Calculated properties

With GGA-PBE, we obtain for hexagonal ordered CuIn0.5Ga0.5O2 (space group P-6m2) (-0.75% uniaxial strain along [0001]) a calculated direct band gap of 0.828 eV.
Calculations on β-GaAlO3 with GGA-PBE yield a calculated direct band gap of 3.042 eV. Measurements on GaAlO3 (alloy, R-3c) find a band gap of 6.45 eV (film, XPS energy-loss onset).
With rev-vdW-DF2, we obtain for a sheet of In2BiSbSe3Te3 a calculated direct band gap of 0.741 eV.
Calculations on tetragonal Au2ZnGeS4 (space group I-42m) with PBE0 yield a calculated direct band gap of 1.275 eV.